First-principles data

According to DFT (PBEsol), Zn₂MnWO₆ (No. 14) has an atomic volume of 10.5 Å^3/atom.
According to hybrid DFT (HSE06), InGaS₃ (No. 169) (-2% (0001) biaxial strain) has an atomic volume of 23.5 Å^3/atom.
According to PET-OMAD-S+D3(BJ) (machine-learned potential), Nb₂O₅ (No. 2) (P = 8 GPa) has an atomic volume of 10.5 Å^3/atom. Experimentally, Nb2O5 (C2/c) at ambient pressure has a volume of 11.91 Å³/atom (diffraction).
According to r²SCAN+D3(BJ), Sc₂BiSbS₆ (No. 8) has an atomic volume of 23.0 Å^3/atom.
At the DFT (r2SCAN) level, ordered Hf₀.₅Ti₀.₅MoSi₂ (No. 25) (P = 6 GPa) shows an atomic volume of 14.8 Å^3/atom.
According to DFT (LDA), C3H20Cl2N2O5Pt (P-1) (at 0.5 GPa) has an atomic volume of 7.7 Å^3/atom. Experiment gives C3H20Cl2N2O5Pt (P-1) at ambient pressure a volume of 9.32 Å³/atom (150 K, diffraction).
At the r²SCAN+D3(BJ) level, MgGeN₂ (No. 166) (-0.5% axial strain in the [11̄00] direction) shows an atomic volume of 9.3 Å^3/atom.
According to GAM, Sc2Te3 (Fddd) has an atomic volume of 32.2 Å^3/atom. In experiments on it, the volume is 29.41 Å³/atom (298 K, diffraction).
According to hybrid DFT (HSE06), Hf₄Si₂CN (No. 164) has an atomic volume of 15.1 Å^3/atom.
According to DFT (LDA), SnHg₃Se₂Te₂ (No. 35) (remark: doubtful: it relaxed to a cell whose proportions differ from the given one's by over 8%) has an atomic volume of 29.1 Å^3/atom.
According to PET-MAD-S 1.6 (machine-learned potential), SrAgAs (No. 71) has an atomic volume of 25.3 Å^3/atom. Experimentally, SrAgAs (P63/mmc) has a volume of 24.55 Å³/atom (diffraction).
At the HSE06+D3 level, C₇H₆FN₃O₄S₂ (No. 1) (+1.2% (001) biaxial strain) shows an atomic volume of 11.3 Å^3/atom.
At the SOGGA11 level, CaMgGe (No. 189) shows an atomic volume of 24.9 Å^3/atom.
At the PET-OMat-S (machine-learned potential) level, Cr3Hf2Ta3C8 (P2/m) shows an atomic volume of 10.7 Å^3/atom.
At the DFT (PBEsol) level, Na₅CuN₂ (No. 139) (-0.5% axial strain in the [001] direction) shows an atomic volume of 22.8 Å^3/atom.
At the DFT (r2SCAN) level, Sr₂ZrNbO₆ (No. 87) shows an atomic volume of 13.5 Å^3/atom.